r2SCAN predicts that Pd4Pt5Zn [P4/mmm] has a formation energy of -0.2 eV per atom.
r2SCAN gives LaAuN [I4/mmm] a formation energy of -1.0 eV per atom.
r2SCAN predicts that La5Co2Sn [I4/mcm] has a formation energy of -0.3 eV per atom.
r2SCAN predicts that TiTa3Cr8 [R3m] has a formation energy of 0.1 eV per atom.
r²SCAN+U predicts that CrMoO4 [C2/c] has a formation energy of -1.9 eV per atom.
r²SCAN+rVV10 predicts that Ba2Ge2Bi [P4/mbm] has a formation energy of -0.7 eV per atom.
r2SCAN predicts that SmMnSi [P4/nmm] has a formation energy of -0.7 eV per atom.
r2SCAN gives LaGeSi [I-4m2] a formation energy of -0.7 eV per atom.
r2SCAN gives DyPt2Si2 [P4/nmm] a formation energy of -1.2 eV per atom.
r2SCAN gives AgZnAl2 [P4mm] a formation energy of 0.0 eV per atom.
r²SCAN+rVV10 predicts that RbICl2 (rubidium dichloroiodide) [R-3m] has a formation energy of -1.3 eV per atom. Measurements on RbICl2 (Pnma) find a formation enthalpy of -491.3 kJ/mol (powder, reaction calorimetry with aqueous silver nitrate).
r2SCAN predicts that UOsGa5 [P4/mmm] has a formation energy of -0.4 eV per atom.
r²SCAN+rVV10 gives CsAu2AsSe4 [I222] a formation energy of -0.4 eV per atom.
r2SCAN predicts that Y3Ag4MnS8 [C2/m] has a formation energy of -1.3 eV per atom.
r2SCAN gives CaPuTiO6 [P-31c] a formation energy of -3.0 eV per atom.
r2SCAN predicts that SrPd2Sb2 [P2_1/m] has a formation energy of -0.8 eV per atom.
r2SCAN predicts that TiPd12Ag3 [P4/mmm] has a formation energy of -0.2 eV per atom.
r2SCAN predicts that EuMgF4 [Cmcm] has a formation energy of -3.9 eV per atom.
r2SCAN gives Cu2AuPSe4 [I-42m] a formation energy of -0.1 eV per atom.
r2SCAN gives CaPdNpO6 [P-31c] a formation energy of -2.3 eV per atom.
r²SCAN+rVV10 gives Cs2BaI2Cl2 [I4/mmm] a formation energy of -2.2 eV per atom.
r2SCAN gives La2YAg6 [P6/mmm] a formation energy of -0.3 eV per atom.
r2SCAN gives NH4YbCl3 [R3] a formation energy of -1.3 eV per atom.
r2SCAN predicts that LaAg4Sn2 [P4_2/mnm] has a formation energy of -0.3 eV per atom.
r2SCAN predicts that ScHfPd2 [P4/mmm] has a formation energy of -0.8 eV per atom.
r2SCAN predicts that La6Pt5Cu [P-1] has a formation energy of -1.0 eV per atom.
r²SCAN+U+rVV10 predicts that RbMgCo2Br8 [P-1] has a formation energy of -1.0 eV per atom.
r²SCAN+U gives CsMgUBr6 [P-31c] a formation energy of -1.8 eV per atom.
r²SCAN+rVV10 gives Cs3PaTe8 [I-42m] a formation energy of -0.9 eV per atom.
r²SCAN+rVV10 gives La2AuInSe5 [Cmc2_1] a formation energy of -1.5 eV per atom.
r2SCAN predicts that Hf2Rh5Al [Pbam] has a formation energy of -1.0 eV per atom.
r2SCAN gives HfSnO4 [I4_1/a] a formation energy of -2.7 eV per atom.